formula, symmetry, case, theory, volume [Å³/atom], lab value
Cd4HgSe2Te3, R3m, +1.2% uniaxial strain parallel to [11-20], hybrid DFT (HSE06), 32.9, -
NiAgCu6 intermetallic, P2/m, under 7.5 GPa pressure, hybrid DFT (HSE06), 11.9, -
Sc2CuIn3 intermetallic, P3m1, -, r2SCAN+D3(BJ)-ATM, 21.1, -
lead zirconium tin oxide PbZrSn2O7, P21/m, -, hybrid DFT (HSE06), 14.3, -
Sr4CaZn intermetallic, P4/mmm, -, PET-MAD-S 1.6 (machine-learned potential), 44.4, -
magnesium aluminum niobium oxide Mg2AlNbO6, Fm-3m, -, DFT (LDA), 10.5, -
MnCoFe6Pt2Ni6, Cm, -, DFT (r2SCAN), 12.0, -
Pt4Cu5Al3 intermetallic, P3m1, -, DFT-PBEsol, 13.3, -
GeZrO3, R3m, -, rSCAN, 14.2, -
strontium lithium palladium antimonide Sr2LiPd4Sb3, P-4m2, -, DFT-PBEsol, 21.8, -
AlNbCN, P4/mmm, -, DFT-PBEsol, 10.0, -
Ti4N5, C2/m, -, hybrid DFT (HSE06), 10.2, -
zinc aluminum tin nitride ZnAl2SnN4, Cm, -, PET-OMat-S (machine-learned potential), 12.2, -
titanium chloride TiCl2, Fmm2, -, r2SCAN+rVV10, 19.2, -
LiCa5Ag5Sn intermetallic, Imm2, -, MACE-MPA-0 (machine-learned potential), 24.8, -
lanthanum iridium oxide La4IrO7, C2/m, -1.5% uniaxial strain parallel to [010], SevenNet-0 (machine-learned potential), 15.7, -
Sn5Ge10C, P3m1, -, SG4, 24.7, -
V4C2SnGe, P-6m2, -, MACE-MPA-0 (machine-learned potential), 12.7, -
barium arsenide BaAs3, C2/m, -2% uniaxial strain parallel to [001], PET-OMAD-S (machine-learned potential), 26.6, -
CrFePt6 intermetallic, P4/mmm, -, DFT-PBEsol, 14.4, -
hemusite (Cu6SnMoS8), -, under 2 GPa pressure, PET-OMat-S+D3(BJ) (machine-learned potential), 18.4, -
Sr2Au2PAs, P-6m2, -, DFT (r2SCAN), 24.0, -
zircon-type ScVO4, I41/amd, -, DFT-PBEsol, 11.7, volume = 11.72 Å³/atom (diffraction)
Sn2GeSeTe2, P3m1, -2% biaxial strain in the (0001) plane, PET-MAD-S 1.6 (machine-learned potential), 29.5, -